Calculated properties

Task: estimate the PET-OMat-S (machine-learned potential) result for silicon-II.
Answer: volume 15 A^3/atom
As measured, Si (Fd-3m) has a volume of 20.02 Å³/atom (300 K, diffraction).

Task: estimate the PBE+D4 result for BaCuGaP$_{2}$ (I-4m2) (strained +3.38% in shear between [100] and [001]) (remark: doubtful).
Answer: mean density of states in a window of roughly ±0.2 eV centred on E$_{F}$ 0.090 states/eV per atom

Task: estimate the PBEsol result for a sheet of HfSnSeS3 (+2% uniaxial strain along a shortest lattice vector).
Answer: length of lattice vector a 7.398 Å, lattice constant b 12.71 Å, average nearest-neighbor distance 2.571 Å, thickness between the outermost atoms 3.265 Å, min. Se–1NN distance 2.669 Å and distance from Se to its farthest first-shell neighbor 2.706 Å

Task: estimate the PBE+U result for Sr$_{4}$Y$_{2}$Fe$_{2}$O$_{9}$ (Fmmm).
Answer: total magnetic moment per atom 0.0 μB/atom

Task: estimate the MACE-MPA-0 (machine-learned potential) result for HfTa$_{2}$MoC$_{4}$ (R3m) (remark: without LO-TO splitting).
Answer: maximum zone-center phonon frequency (no LO-TO splitting) 672 cm⁻¹

Q: What does PBEsol give for CaMg$_{14}$Nb (P-6m2)?
A: The volume is 23 A^3/atom.

Task: estimate the EAM (force field) result for MoFe2Al (I4/mmm) (remark: doubtful).
Answer: bulk modulus B 147 GPa

Task: estimate the PET-OMat-S (machine-learned potential) result for Zr$_{2}$W$_{3}$N$_{5}$ (R-3m).
Answer: volume 11 A^3/atom

Q: What does rev-vdW-DF2 give for Sn$_{8}$SSe$_{4}$Te$_{3}$ (Pm)?
A: The volume is 29 A^3/atom.

Task: estimate the PBE result for a sheet of Pb4S2SeTe (remark: doubtful).
Answer: ionization potential (IP) 4.3 eV

Q: What does PBE give for TiVMnFe (P4mm)?
A: The calculated bandgap is 0.0 eV.

Task: estimate the PBEsol result for Fe$_{3}$Co$_{2}$Ni (P-3m1).
Answer: total magnetic moment per atom 2.0 μB/atom

Q: What does GFN1-xTB (tight binding) give for BAl$_{5}$P$_{6}$ (Cm)?
A: The lowest optical phonon frequency at Γ (imaginary shown as negative) is 85.64 cm⁻¹.

Task: estimate the r2SCAN result for Ti$_{3}$V$_{2}$Ge$_{3}$ (P6$_{3}$/mcm) (-0.8% uniaxial strain parallel to [0001]).
Answer: volume 15 A^3/atom

Q: What does r2SCAN give for tetragonal barium titanate (-1% uniaxial strain parallel to [100])?
A: The volume is 13 A^3/atom.
In the lab, unstrained BaTiO3 (P4mm) shows a volume of 12.81 Å³/atom (298 K, diffraction).

Q: What does PBE give for Y$_{6}$ScInN$_{8}$ (C2/m)?
A: The m$_{h}$* (harmonic average over directions) is 0.505 m_0.

Task: estimate the PBEsol result for Y$_{2}$Zr$_{2}$O$_{5}$Se$_{2}$ (I4/mmm) (pressure: 4 GPa).
Answer: volume 17 A^3/atom

Task: estimate the PBE+U result for LiAg2CrO3 (P42/mnm).
Answer: formation energy per atom -1.1 eV/atom

Q: What does GW (G0W0 from PBE) give for α-sodium hydroxide ((001) plane strained biaxially by +3%)?
A: The calculated bandgap is 5.7 eV.

Q: What does r2SCAN give for TlGeBrI$_{2}$ (Cm)?
A: The calculated bandgap is 0.9 eV.

Q: What does r2SCAN+D3(BJ)-ATM give for GdZnTl (P6$_{3}$/mmc)?
A: The calculated bandgap is 0.0 eV.

Q: What does LAK give for Al$_{2}$B$_{3}$N$_{3}$P$_{2}$ (Cm) (pressure: 10 GPa)?
A: The calculated bandgap is 1.2 eV.

Task: estimate the PBE result for La$_{2}$ScAl$_{3}$O$_{9}$ (P-3m1).
Answer: volume 11 A^3/atom

Q: What does RPBE give for γ-nickel (ferromagnetic (001) planes stacked antiferromagnetically) (remark: doubtful)?
A: The mean density of states in a window of roughly ±0.4 eV centred on E$_{F}$ is 2.180 states/eV per atom.